Calculated properties

Sr₃Ti₂ZrO₉ [P3̄m1]
functional: GW (G0W0@HSE06)
calculated direct gap Eg,dir: 4.483 eV

SrMg₅P₄ [P3̄m1]
functional: DD-PBE0
calculated band-gap energy: 1.93 eV

AgZn₂Al [I4̄m2]
functional: DFT-r2SCAN
D(E) averaged from about 0.2 eV below to about 0.2 eV above EF: 0.294 states/eV per atom
average vF: 12.05 10⁵ m/s
direction-averaged Drude plasma frequency: 9.071 eV
in-plane Drude plasma frequency: 9.425 eV
c-axis unscreened plasma energy: 8.316 eV
direction-averaged resistivity scaling figure of merit (ρ0λ): 7.911 10⁻¹⁶ Ω m²

ZrZnAl₂ [P4/mmm], 1.5 GPa
functional: SevenNet-0 (machine-learned potential)
lowest ω_opt(Γ) (< 0 if imaginary): 100.9 cm^-1

CrNi₃S₄ [P4̄3m]
functional: DFT-HSE06
lowest ω_opt(Γ) (< 0 if imaginary): 102.2 cm^-1

LaYV2O8 [I-4]
functional: DFT-r2SCAN
hole eff. mass (directional harmonic avg.): 2.299 m0
highest Gamma-point phonon wavenumber of the calculated cell: 848.3 cm^-1
mixing energy relative to YVO₄ and LaVO₄ in the I41/a structure: 13.08 meV per atom

CaCdO₂ [R3̄m]
functional: DFT-r2SCAN
volume per atom: 13.5 Å3/atom

Ga₄N₃As [P3m1], +1.5% uniaxial deformation along [11̄00]
functional: DFT-r2SCAN
cell length a: 3.396 Å
c: 11.23 Å
mass density: 5.922 g cm⁻³
⟨dNN⟩: 2.006 Å
shortest As–X distance (X in the first shell): 2.291 Å
maximum first-shell As–neighbour separation r_max: 2.459 Å

PbWO₄ [Cmcm]
functional: DFT-HSE06
calculated band-gap energy: 2.24 eV
lab value: PbWO4 (I41/a): band gap = 4.7 eV (thermoluminescence and photocurrent)

CrAs2 [C2/m], +1.5% uniaxial strain along [001]
functional: DFT-r2SCAN
D(E) averaged from about 0.2 eV below to about 0.2 eV above EF: 0.331 states/eV per atom
energy relative to the unstrained structure: 2.173 meV per atom
applied uniaxial stress (σ > 0 for tension): 3.304 GPa

MgCdBe4Te6 [P3m1]
functional: DFT-HSE06
calculated band-gap energy: 2.14 eV

KRbGeAs₂ [Ima2]
functional: GW (G0W0@r2SCAN)
calculated band-gap energy: 1.95 eV

NiCuAl [Cmcm], -2.4% biaxial strain in the (010) plane
functional: vdW-DF3-opt1
D(E) averaged from about 0.2 eV below to about 0.2 eV above EF: 0.277 states/eV per atom
energy relative to the unstrained structure: 14.16 meV per atom
mean in-plane stress (negative in compression): -8.067 GPa

Sn₄As₇N [R3]
functional: r2SCAN+rVV10
E_form: 0.09 eV atom⁻¹

P [R3̄m], 6 GPa
functional: rVV10
lowest ω_opt(Γ) (< 0 if imaginary): 59.08 cm^-1

ZnSc₄As₄S [R3m]
functional: r2SCAN+rVV10
average electron effective mass: 3.39 m0

KCd₂InSe₄ [I4̄2m], +3% biaxial strain parallel to (001)
functional: DFT-HSE06
remark: doubtful: it relaxed to a cell whose proportions differ from the given one's by over 8%
lowest ω_opt(Γ) (< 0 if imaginary): 44.89 cm^-1

B3N2P [Imm2], -1% biaxial strain in the (100) plane
functional: DFT-r2SCAN
volume per atom: 7.6 Å3/atom

Mo2Nb3N5 [P-6m2]
functional: DFT-PBEsol
c33: 754.8 GPa
c44: 151.9 GPa
Hill-averaged Poisson ratio: 0.269
longitudinal acoustic velocity (polycrystalline average): 8.384 km s⁻¹
S-wave velocity of the polycrystalline material: 4.712 km s⁻¹
Debye temperature from elastic constants: 716.1 K

TiRu₄Al₃ [I4/mmm]
functional: MACE-MPA-0 (machine-learned potential)
remark: without LO-TO splitting
ω_max(Γ): 324 cm^-1

MgZn₃Ge₄As₈ [P1]
functional: DFT-PBEsol
G_Hill: 34.49 GPa
polycrystalline Young's modulus (Hill): 87.85 GPa
Hill-averaged Poisson ratio: 0.274
longitudinal acoustic velocity (polycrystalline average): 4.690 km s⁻¹
S-wave velocity of the polycrystalline material: 2.619 km s⁻¹

Mg₂OS [I4̄2d]
functional: DFT-HSE06
volume per atom: 16.3 Å3/atom

PbGe12Si3 [P3m1]
functional: SCAN
E_form: 0.08 eV atom⁻¹

YSc₂In₃S₆ [C2/m]
functional: DFT-HSE06
calculated direct gap Eg,dir: 1.716 eV